SnTe3O8 (space group Ia-3) by r²SCAN shifted to the HSE06 gap => static refractive index n(0) 2.05, ion-clamped dielectric constant 4.20, refractive index at a wavelength of 589 nm 2.10, Abbe number (ν$_d$) 27, photon energy at which the direct absorption coefficient reaches 1 μm⁻¹ 4.79 eV, computed absorption onset relative to the band gap 0.14 eV
Au$_2$Zn$_7$ (space group P$\bar{3}$m1) by r²SCAN => total DOS at the Fermi energy calculated with SOC 0.19 per eV per atom
Na$_2$CaGe$_6$O$_{14}$ (space group C2) by r²SCAN+SOC => valence-band spin-splitting energy 0.00 meV, conduction-band spin splitting 0.00 meV
ZnVO$_3$F (space group P2$_1$/m) by r²SCAN => hole mass m$_h$ at 4 degrees from [10$\bar{1}$] 2.1 mₑ, hole eff. mass (b direction) 3.4 mₑ, effective mass of holes in the [101] direction 9.5 mₑ
ordered ScSe$_{0.2}$S$_{0.8}$ (space group R$\bar{3}$m) by r²SCAN => visible light transmittance of a 10 nm film 74 %, energy width ΔE of the hyperbolic window 0.00 eV, mean interband ε″ (800–2500 nm) 17
Cs3YF6 (space group I4/mmm) by GW (G₀W₀@r²SCAN) => computed smallest valence-to-conduction band separation at the same k-point 9.41 eV, QP renormalization factor Z$_{VBM}$ 0.80, quasiparticle renormalization factor Z at the CBM 0.90, computed band gap in the presence of spin-orbit coupling 9.34 eV, computed direct band gap with SOC 9.38 eV
TiF3 (space group C2/c) by r²SCAN+U => volume 14 Å³/atom; vs measured: TiF3 (R-3c): volume 14.53 Å³/atom (diffraction)
CoTeI (space group Pmmn) by r²SCAN+rVV10 => volume 26 Å³/atom
MoMnRh2 (space group I4/mmm) by r²SCAN => size of the Mn NMR quadrupolar coupling C$_Q$ 0.701 MHz, maximum manganese nuclear quadrupole resonance (NQR) frequency 0.210 MHz, Rh-site V$_{zz}$ 2.43 ×10²¹ V/m², EFG asymmetry parameter η at the Rh site 0.00
Mg$_2$Hg$_2$SF$_6$ (space group Fd$\bar{3}$m) by r²SCAN => electron density-of-states effective mass 0.46 mₑ, effective DOS N$_c$ (T = 300 K) 7.9e+18 per cm³, energy separation to the next conduction band 2.34 eV, m$_h$* 3.6 mₑ, hole DOS effective mass 18 mₑ, N$_v$ at 300 K 1.9e+21 per cm³
AgCuPuS$_3$ (space group P$\bar{1}$) by r²SCAN => size of the spin moment per copper atom with spin-orbit interaction included 0.19 Bohr magnetons, size of the spin moment per plutonium atom with spin-orbit interaction included 4.05 Bohr magnetons, size of the spin moment per sulfur atom with spin-orbit interaction included 0.10 Bohr magnetons, total spin mag. moment incl. SO coupling 3.86 μB per formula unit
Sc$_3$Co$_2$Ru (space group P4/mmm) by r²SCAN => lightness (L*) 74, CIELAB a* (+ red, − green) -3, CIELAB yellow-blue coordinate b* -2, C* value in CIELAB color space 3
PbCd$_3$(CO$_3$)$_4$ (space group R32) by r²SCAN => effective mass of conduction electrons within the a–b plane 3.1 mₑ, c-axis electron effective mass 5.5 mₑ
Cr6GaAs (space group R-3) by r²SCAN => n(As 4s) per atom summed over filled states 1.6, barycentre of the filled part of the As 4s band referenced to the Fermi energy -12.50 eV, n(As 4p) per atom summed over filled states 3.9, barycentre of the filled part of the As 4p band referenced to the Fermi energy -4.93 eV
Na$_5$Ca$_2$Al(PO$_4$)$_4$ (space group Cc) by r²SCAN => volume 13 Å³/atom; vs measured: volume 12.64 Å³/atom (diffraction)
K$_2$As$_2$Se$_3$S (space group P1) by r²SCAN+SOC => valence-band spin-splitting energy 49 meV, conduction-band spin splitting 13 meV
Y8PtP3Se4 (space group R-3m) by r²SCAN => average volume of yttrium atoms by Bader partitioning 15.5 Å3, average volume of platinum atoms by Bader partitioning 34.1 Å3, average volume of phosphorus atoms by Bader partitioning 30.9 Å3, average volume of selenium atoms by Bader partitioning 32.2 Å3
Cs2NaInBr4 (space group P2/m) by r²SCAN+rVV10 => formation enthalpy -1.6 eV/atom
Rb$_2$NpF$_7$ (space group C2/c) by r²SCAN => minimum Np–F interatomic distance 2.13 Å, minimum Rb–F interatomic distance 2.79 Å
LaAg$_2$Cl$_5$ (space group C2/c) by r²SCAN+rVV10 => hole mass m$_h$ at 2 degrees from [101] 2.3 mₑ, hole eff. mass (b direction) 4.1 mₑ, hole mass m$_h$ at 17 degrees from [10$\bar{1}$] 4.5 mₑ
MgNi$_2$Ga$_2$ (space group P4/mbm) by r²SCAN => volume-normalised absorption cross-section of a small spherical particle in water over 400–700 nm 18 μm²/μm³, volume-normalised absorption cross-section of a small spherical particle in water over 700–1350 nm 5.6 μm²/μm³
C6H11NO4 (space group C2) by r²SCAN+rVV10 => E$_{hull}$ 137 meV per atom, cohesion energy 4.52 eV/atom, mass density 1.50 g cm⁻³
SrAg$_3$Mn$_4$O$_{12}$ (space group Im$\bar{3}$) by r²SCAN+U => reflectivity at 450 nm 27 %, reflectivity at 550 nm 29 %, reflectivity at 633 nm 23 %, reflectivity at 650 nm 23 %
RbGaSnF$_6$ (space group P3) by r²SCAN => n(Rb 4p) per atom summed over filled states 6.0, occupied Rb 4p band center relative to the valence band maximum -8.16 eV, n(Ga 4s) per atom summed over filled states 0.4, occupied Ga 4s band center relative to the valence band maximum -6.42 eV, n(Ga 4p) per atom summed over filled states 0.6, occupied Ga 4p band center relative to the valence band maximum -4.66 eV